Computed values

Fe1 Ni2 O4 (space group #74) was studied in r²SCAN, where its shear modulus equals 65 GPa and its modulus of elasticity in tension equals 176 GPa.
Mg15CdTe32 (space group R-3) was studied in HSEsol, where its formation energy equals -0.70 eV per atom.
Within r²SCAN, Ge3 O8 Si1 (space group #65) is found to have a D<sub>calc</sub> of 5.81 g/cm3, an E<sub>compound</sub> − E<sub>competing</sub> phases of 50 meV atom⁻¹ and an E<sub>coh</sub> of 5.32 eV per atom.
Within phonons at Γ and the response to a field (r²SCAN+U), Au4WO5 (space group I4) (temperature: 600, bands: hse06, carriers: holes, doping: 19) is found to have a static relative permittivity supplied to AMSET of 12.3 and an effective polar-optical-phonon (POP) energy of 58 meV.
Cr1 N2 V1 (10-12) (space group #164) was studied in r²SCAN, where its surface energy equals 2.30 J/m².
trimanganese silicide (space group #221) was studied in r²SCAN, where its volume equals 12.3 Å^3/atom. In the lab, Mn3Si (Fm-3m) shows a volume of 11.71 Å³/atom (diffraction).
Within HSE06, O4 Si1 Tl1 Y1 (space group #62) is found to have a calculated E<sub>g</sub>^dir of 3.97 eV and a calculated band gap including spin-orbit coupling of 3.68 eV.
B1 Hf3 P3 Sc2 (10-12) (space group #193) was studied in GGA-PBEsol, where its work function Φ equals 3.60 eV.
Magnéli phase Ti<sub>5</sub>O<sub>9</sub> was studied in r²SCAN+U, with HSE06's ε∞, where its highest Γ-point phonon frequency including LO–TO splitting equals 827 cm-1 and its largest principal refractive index equals 3.01.
LaRh2PtB2 (space group Cmmm) was studied in r²SCAN, where its calculated electronic band gap equals 0.00 eV.
Within r²SCAN+U, titanium(II) oxide (space group #187) is found to have a B<sub>0</sub> of 249 GPa.
Within Meep, on r²SCAN with the gap of HSE06, O7 Ti2 Tl2 (space group #19) is found to have a wire-grid polarizer extinction ratio at 248 nm of 57.5 dB and a WGP transmittance at 248 nm of 41 %.
Within r²SCAN+U, Co3 Cu13 In1 Mg6 O26 Sb3 (space group #146) is found to have a magnetic moment of 0.00 μ_B/atom.
Be2 Ge1 O4 (space group #82) was studied in r²SCAN, where its maximum directional lattice thermal conductivity at 300 K from the Boltzmann transport equation with r2SCAN equals 59.03 W/mK and its lattice heat conductivity over linear thermal expansivity (λ<sub>lat</sub>/α) at 300 K with the r2SCAN functional equals 14.30 MW/m.
Ir1 N1 W2 (space group #187) was studied in r²SCAN, where its volume equals 12.6 Å^3/atom.
Al2 Cs1 Ga2 Sb3 Te2 (space group #115) was studied in r²SCAN+rVV10, where its shear modulus equals 24 GPa and its modulus of elasticity in tension equals 60 GPa.